DFT results

We ran GGA-PBE on tungsten monophosphide (space group P$\bar{6}$m2, #187) and found that its electronic DOS in a window of about ±0.2 eV centered on the Fermi energy is 0.396 states/eV per atom and its average v$_F$ is 6.626 10⁵ m/s. When diplatinum silicide (space group I4/mmm, #139) ((110) plane strained biaxially by +1.6%) is calculated with WC, the electronic DOS in a window of about ±0.2 eV centered on the Fermi energy is 0.255 states/eV per atom and the average v$_F$ is 10.50 10⁵ m/s. When TiIr2PtSi4 (space group Pm) is calculated with PBEsol+SOC, the electronic DOS in a window of about ±0.2 eV centered on the Fermi energy is 0.485 states/eV per atom. We ran LDA on PdCoFe$_4$ (space group Pm, #6) (keeping the Fe$_4$CoNi lattice) and found that its electronic DOS in a window of about ±0.2 eV centered on the Fermi energy is 0.979 states/eV per atom, its spin polarization P close to the Fermi level is -6.56 % and its maximum local spin moment is 2.528 μB. We ran r²SCAN on rock-salt InSb (space group Fm-3m) (-0.5% uniaxial strain along [111]) (remark: doubtful: the k-mesh, or the interpolation on it, may be too coarse) and found that its electronic DOS in a window of about ±0.2 eV centered on the Fermi energy is 0.606 states/eV per atom and its average v$_F$ is 9.816 10⁵ m/s. We ran GGA-PBEsol on AuCu3-type Pd$_3$La ((001) plane strained biaxially by -3%) (remark: doubtful) and found that its electronic DOS in a window of about ±0.2 eV centered on the Fermi energy is 0.253 states/eV per atom. We ran optB88-vdW on zinc-blende SnGe and found that its electronic DOS in a window of about ±0.2 eV centered on the Fermi energy is 0.067 states/eV per atom. When PdPtFe$_2$ (space group P4/mmm, #123) is calculated with LDA, the electronic DOS in a window of about ±0.2 eV centered on the Fermi energy is 0.685 states/eV per atom, the average v$_F$ is 4.525 10⁵ m/s, the spin polarization P close to the Fermi level is -53.41 % and the maximum local spin moment is 2.901 μB. We ran LDA on NiPtFe$_2$ (space group Cmmm, #65) (-2% strain applied along the [001] axis) and found that its electronic DOS in a window of about ±0.2 eV centered on the Fermi energy is 0.711 states/eV per atom, its average v$_F$ is 3.833 10⁵ m/s, its spin polarization P close to the Fermi level is -34.77 % and its maximum local spin moment is 2.645 μB. When NiPdSi$_2$ (space group P2$_1$/m, #11) is calculated with rSCAN, the electronic DOS in a window of about ±0.2 eV centered on the Fermi energy is 0.291 states/eV per atom. When PbZnAg$_4$Li$_2$ (space group R$\bar{3}$m, #166) ((0001) plane strained biaxially by -2.4%) is calculated with rSCAN, the electronic DOS in a window of about ±0.2 eV centered on the Fermi energy is 0.272 states/eV per atom. When ZnSn$_2$CdO$_4$ (space group Pmm2, #25) (under 3 GPa pressure) is calculated with PBE+D3(BJ), the electronic DOS in a window of about ±0.2 eV centered on the Fermi energy is 0.117 states/eV per atom. When NbZrO$_4$ (space group R$\bar{3}$m, #166) (-2.25% strain applied along the [11$\bar{2}$0] axis) is calculated with revTPSS, the electronic DOS in a window of about ±0.2 eV centered on the Fermi energy is 0.910 states/eV per atom. When NiHgAl4 (space group R-3m) (-3% biaxial strain in the (0001) plane) is calculated with LDA, the electronic DOS in a window of about ±0.2 eV centered on the Fermi energy is 0.293 states/eV per atom. When a 2D sheet of Sc$_2$C$_2$IBr is calculated with GGA-PBE, the electronic DOS in a window of about ±0.2 eV centered on the Fermi energy is 0.336 states/eV per atom. When ReSTe (space group R3m) (at 2 GPa) is calculated with r²SCAN, the electronic DOS in a window of about ±0.2 eV centered on the Fermi energy is 0.689 states/eV per atom and the average v$_F$ is 3.516 10⁵ m/s. We ran r²SCAN on Ti3AlC (space group Pm-3m) and found that its electronic DOS in a window of about ±0.2 eV centered on the Fermi energy is 0.547 states/eV per atom. We ran LDA on a 2D sheet of vanadium trichloride (in-plane strain: +2.4%, biaxial) and found that its electronic DOS in a window of about ±0.2 eV centered on the Fermi energy is 0.867 states/eV per atom, its spin polarization P close to the Fermi level is 100 % and its maximum local spin moment is 1.739 μB. We ran WC on GaCuSi (space group P4/nmm, #129) and found that its electronic DOS in a window of about ±0.2 eV centered on the Fermi energy is 0.294 states/eV per atom. When MoVN$_2$ (space group P$\bar{6}$m2, #187) is calculated with RPBE, the electronic DOS in a window of about ±0.2 eV centered on the Fermi energy is 0.628 states/eV per atom. We ran LDA on Li2Mg (space group Cmcm) (on the lattice of Li2In) and found that its electronic DOS in a window of about ±0.2 eV centered on the Fermi energy is 0.447 states/eV per atom. When TiZrW$_2$N$_4$ (space group Pmm2, #25) is calculated with LDA, the electronic DOS in a window of about ±0.2 eV centered on the Fermi energy is 0.483 states/eV per atom. As measured, SnTe (Fm-3m) has a shear modulus of 20.8 GPa (isotropic average of measured elastic constants), a Young's modulus of 51.2 GPa (ultrasonic pulse echo) and a Poisson's ratio of 0.3 (ultrasonic pulse echo). When stannous telluride (space group Pm$\bar{3}$m, #221) is calculated with LDA, the electronic DOS in a window of about ±0.2 eV centered on the Fermi energy is 0.634 states/eV per atom, the average v$_F$ is 8.549 10⁵ m/s, the total energy with respect to the NaCl-type structure is 206.2 meV/atom, the G$_H$ is 13.99 GPa, the VRH Young's modulus is 38.53 GPa and the Poisson's ratio (Hill) is 0.377. We ran LDA on copper metastannate (space group R32, #155) and found that its electronic DOS in a window of about ±0.2 eV centered on the Fermi energy is 0.541 states/eV per atom, its spin polarization P close to the Fermi level is -83.69 % and its maximum local spin moment is 0.613 μB. We ran GGA-PBE on WC-type tantalum(III) nitride (+2.4% strain applied along the [0001] axis) and found that its electronic DOS in a window of about ±0.2 eV centered on the Fermi energy is 0.034 states/eV per atom, its strain-induced change in total energy is 14.24 meV/atom and its uniaxial tensile stress (negative in compression) is 17.14 GPa. We ran rev-vdW-DF2 on ReMoSe$_4$ (space group P$\bar{6}$m2, #187) and found that its electronic DOS in a window of about ±0.2 eV centered on the Fermi energy is 0.532 states/eV per atom. When Cd$_2$Au$_3$ (space group C2/m, #12) (+0.5% strain applied along the [010] axis) is calculated with GGA-PBE, the electronic DOS in a window of about ±0.2 eV centered on the Fermi energy is 0.259 states/eV per atom. When rock-salt InN (space group Fm-3m) is calculated with GGA-PBE (remark: doubtful), the electronic DOS in a window of about ±0.2 eV centered on the Fermi energy is 0.024 states/eV per atom. We ran GGA-PBE on Nb$_2$TaN$_3$ (space group Immm, #71) (under 2 GPa pressure) and found that its electronic DOS in a window of about ±0.2 eV centered on the Fermi energy is 0.457 states/eV per atom. We ran GGA-PBE on VWSeTe$_3$ (space group P3m1, #156) (keeping the WMoSeTe$_3$ lattice) (remark: doubtful) and found that its electronic DOS in a window of about ±0.2 eV centered on the Fermi energy is 0.267 states/eV per atom and its spin polarization P close to the Fermi level is -37.26 %. We ran PW91 on BaHfPCl (space group R3m) and found that its electronic DOS in a window of about ±0.2 eV centered on the Fermi energy is 0.288 states/eV per atom and its average v$_F$ is 2.570 10⁵ m/s. We ran GGA-PBEsol on V$_2$WNbSi$_4$ (space group Pmm2, #25) and found that its electronic DOS in a window of about ±0.2 eV centered on the Fermi energy is 0.571 states/eV per atom.